{"formula": "Pt4Au", "sg": "C2/m", "xc": "DFT (PBE)", "atomic volume [A^3/atom]": 16.0}
{"formula": "Ti-Nb-Mo compound TiNb2Mo4", "sg": "Cm, no. 8", "case": "neutral Nb_Ti, 28-atom cell", "xc": "r2SCAN meta-GGA", "DOS within ~0.4 eV of E_F [states/eV per atom]": 0.764}
{"formula": "ZrO2", "sg": "P42/nmc", "case": "(100) surface, 16.3 Å film", "xc": "DFT (PBE)", "E_vac − E_CBM [eV]": 2.25, "observed": "ZrO2 (phase not stated): electron affinity = 2.5 eV"}
{"formula": "Al1 B1 N2", "case": "(11-20)-oriented film, about 7 Å thick ({110} on the underlying cubic axes), with As for the outermost Al", "xc": "DFT (PBEsol)", "calculated VBM–CBM gap [eV]": 2.01}
{"formula": "titanium iridium silicide TiIrSi2", "sg": "P21/m, no. 11", "xc": "DFT (PBEsol)", "shortest interatomic distance d_min [Å]": 2.424}
{"formula": "PtNi2Cu2Al5", "sg": "P3m1", "case": "neutral Ni interstitial, 30-atom cell", "xc": "AM05", "DOS within ~0.4 eV of E_F [states/eV per atom]": 0.329}
{"formula": "Pt1 S2 Se2 Sn1", "sg": "P2/m, no. 10", "case": "two-dimensional crystal, 1 layer", "xc": "vdW-DF", "IP [eV]": 6.15}
{"formula": "scheelite-type NaO4I", "case": "(001) face, 14.7 Å film", "xc": "DFT (PBEsol)", "IP [eV]": 8.21}
{"formula": "ordered Hf0.75Zr0.25O2", "sg": "I-42m, no. 121", "case": "neutral O_i, 24-atom cell, from the pure elements", "xc": "DFT (PBEsol)", "E_form [eV]": 1.95}
{"formula": "sodium cadmium tin telluride Na2CdSnTe4", "sg": "I-42m, no. 121", "case": "(100) face, 8.2 Å film", "xc": "PET-OMAD-S (machine-learned potential)", "surface energy γ [J m-2]": 0.15}
{"formula": "C1 N1 Nb2", "sg": "Imma, no. 74", "xc": "r2SCAN meta-GGA", "DOS within ~0.4 eV of E_F [states/eV per atom]": 0.347}
{"formula": "Zr2Se3S", "sg": "Cm", "case": "sheet, 1 layer", "xc": "DFT-LDA", "calculated VBM–CBM gap [eV]": 0.25}
{"formula": "cubic strontium titanate", "case": "neutral V_Ti, 40-atom cell", "xc": "optB88-vdW", "remark": "doubtful: the moment doesn't fit the electron count, so bands are partly filled on this k-mesh", "net spin magnetisation per cell [Bohr magnetons]": 3.333, "largest on-site spin moment [Bohr magnetons]": 0.417}
{"formula": "As1 Nb2 P3 Ta2", "sg": "C2, no. 5", "case": "Se_As, 1 in 4", "xc": "DFT (PBEsol)", "remark": "doubtful", "ΔE_sub [eV]": -0.03}
{"formula": "fcc rhodium", "case": "(110) face, 5.3 Å film", "xc": "DFT-LDA", "vacuum work function [eV]": 5.08, "observed": "work function = 4.86 eV (single crystal, (110) face, recommended value from a review of measurements)"}
{"formula": "zinc-blende Si0.5Ge0.5", "sg": "F-43m, no. 216", "case": "(110) face, 15.9 Å film, hydrogen-capped", "xc": "optB86b-vdW", "E_vac − E_CBM [eV]": 3.67}
{"formula": "BiSb3Te6", "sg": "Cm", "case": "neutral Sb vacancy (site 2 of 3), 30-atom cell, from the pure elements", "xc": "PBE+D4", "E_form [eV]": 1.27}
{"formula": "thorium rhenium boride ThReB4", "sg": "Cmmm, no. 65", "case": "(010) face, 4.8 Å film", "xc": "r2SCAN+SOC", "vacuum work function [eV]": 3.29}
{"formula": "ordered Ta0.25Nb0.75", "sg": "Fm-3m, no. 225", "case": "(110) face, 6.9 Å film", "xc": "DFT (PBE)", "vacuum work function [eV]": 4.65}
{"formula": "rock-salt cadmium sulfide", "xc": "PET-OMat-S+D3(BJ) (machine-learned potential)", "heat of formation [eV per atom]": -0.64, "observed": "CdS (ZnS type): formation enthalpy = -162 kJ/mol"}
{"formula": "TlGaSeTe", "sg": "R3m", "case": "sheet, 3 layers", "xc": "PBE+D3(BJ)", "cleavage energy E_cl [J m-2]": 0.33}
{"formula": "LaRhSi3", "sg": "I4mm", "case": "(100) surface, 6.4 Å film", "xc": "DFT (PBE)", "DOS within ~0.2 eV of E_F [states/eV per atom]": 0.399}
{"formula": "sillimanite (Al2SiO5)", "case": "Cr_Si, 1 in 4", "xc": "DFT (PBEsol)", "remark": "doubtful: it includes the strain energy of another functional's geometry", "ΔE_sub [eV]": 3.96}
{"formula": "CoAl3", "sg": "P4/mmm", "case": "neutral Al vacancy (13-fold site), 32-atom cell", "xc": "DFT (PBE)", "average outward breathing displacement of the defect's nearest neighbours [Å]": -0.028, "maximum host-atom displacement [Å]": 0.076}